{"formula": "GaAlP2", "sg": "I-42d, No. 122", "case": "(103) face", "xc": "r²SCAN", "γ_surf [J/m^2]": 1.2}
{"formula": "CuAu-ordered GaAlN2", "case": "substitutional F on the N site", "xc": "r²SCAN, against HSE06's band edges", "donor level below the CBM [eV]": 1.48, "depth of the deepest fluorine defect level [eV]": 1.48}
{"formula": "Ti5Ge4", "sg": "Pnma, No. 62", "case": "(010) face", "xc": "r²SCAN", "work function Φ [eV]": 5.0}
{"formula": "K2PbSnCl6", "sg": "P21/c, No. 14", "xc": "r²SCAN+rVV10", "net magnetic moment μ [μB/atom]": 0.0}
{"formula": "NiCu17Ge2", "sg": "Pmm2, No. 25", "xc": "r²SCAN", "net magnetic moment μ [μB/atom]": 0.0}
{"formula": "CsCuHfS3", "sg": "Cmcm, No. 63", "xc": "r²SCAN+rVV10", "ΔH_f [eV per atom]": -1.5}
{"formula": "Li12BiNb3O16", "sg": "R3m, No. 160", "case": "neutral O-site vacancy", "xc": "r²SCAN", "total magnetic moment change ΔM upon vacancy formation [μ_B]": 0.00}
{"formula": "Tl3AsSe3", "sg": "R3m, No. 160", "case": "(11-23) face", "xc": "r²SCAN+rVV10", "remark": "perhaps lowered by a distortion", "γ_surf [J/m^2]": 0.2}
{"formula": "rock-salt CaO", "sg": "Fm-3m, No. 225", "case": "spin-unpolarized", "xc": "r²SCAN", "average volume per atom [Å³ per atom]": 14, "experiment": "CaO (Fm-3m): volume = 13.91 Å³/atom (diffraction)"}
{"formula": "KCuZrTeSe2", "sg": "Pnma, No. 62", "xc": "r²SCAN", "average volume per atom [Å³ per atom]": 27}
{"formula": "Ag3F2", "sg": "P63/mmc, No. 194", "case": "(10-10) face", "xc": "RPBE", "remark": "relaxed again to an a axis 7% longer than its try's", "CO adsorption energy (RPBE) [eV]": -0.53}
{"formula": "InAlSb2", "sg": "Pmc21, No. 26", "xc": "HSE06", "calculated bandgap [eV]": 1.2}
{"formula": "Y2Si2O7", "sg": "P-1, No. 2", "xc": "r²SCAN+rVV10", "B_0 [GPa]": 87, "experiment": "Y2Si2O7 (γ, P21/c): bulk modulus = 112 GPa (ceramic)"}
{"formula": "Rb2NaRuBr6", "sg": "P21/c, No. 14", "xc": "HSE06", "calculated bandgap [eV]": 1.9}
{"formula": "TiRu2O6", "sg": "Cmmm, No. 65", "xc": "r²SCAN", "theoretical density [g cm⁻³]": 6.07, "cohesive energy per atom [eV per atom]": 5.69, "DOS at the Fermi level [per eV per atom]": 0.305}
{"formula": "YFe3", "sg": "R-3m, No. 166", "xc": "r²SCAN", "net magnetic moment μ [μB/atom]": 1.6, "experiment": "saturation moment per atom = 1.25 μB"}